Computed values

Formula	Symmetry	System	Method	Result	measured
CoNiAl2	P4/mmm	-1.2% biaxial strain in the (110) plane	LAK	net magnetization 0.29 μB per atom	-
Ag3In3SnSb	Pmm2	+2.4% uniaxial strain along [010]	GGA-PBEsol	longest Ag–X distance (X = first-shell neighbor) 3.191 angstrom; mean strain normal to the load axis -0.823 %	-
LiAlO2	P6_3/mmc	-	rigid-ion Morse (force field)	mean atomic volume 9.9 A^3/atom	LiAlO2 (P41212): volume 10.43 Å³/atom (345 K, diffraction)
PtNi2Al3	Fmm2	-2.4% uniaxial strain along [100]	EAM (force field)	mean atomic volume 14.4 A^3/atom	-
ScSi2TaO8	I-4m2	-	DFT-LDA	calculated Eg^dir 4.009 eV	-
YPSe2Te2	P-6m2	-	PBE+D3(BJ)	enthalpy of formation -0.48 eV atom⁻¹	-
AgNaNiF4	I4mm	-	SevenNet-0 (machine-learned potential)	lowest optical phonon frequency at Γ (imaginary shown as negative) -30.72 cm^-1	-
ZrPtSi	Pnma	-	GGA-PBEsol	Hill-averaged shear modulus GH 111.1 GPa; VRH Young's modulus 281.2 GPa	-
GaAl2F9	P-3m1	-	PET-MAD-S 1.6 (machine-learned potential)	incompressibility 129 GPa	-
ordered Hf0.125Zr0.75Ti0.125N	P2/m	+3% uniaxial strain along [010]	r2SCAN+rVV10	calculated band gap Eg 0.00 eV	-
TaW2	Fmmm	+1.5% uniaxial strain along [010]	GGA-PBE	density of states within about 0.2 eV of the Fermi energy 0.459 states/eV per atom; average Fermi velocity 7.480 10⁵ m/s; ΔE vs. the undeformed cell 2.830 meV atom⁻¹; uniaxial stress σ (positive in tension) 3.778 GPa	-
NiCu5	C2/m	-	EAM (force field)	mean atomic volume 11.8 A^3/atom	-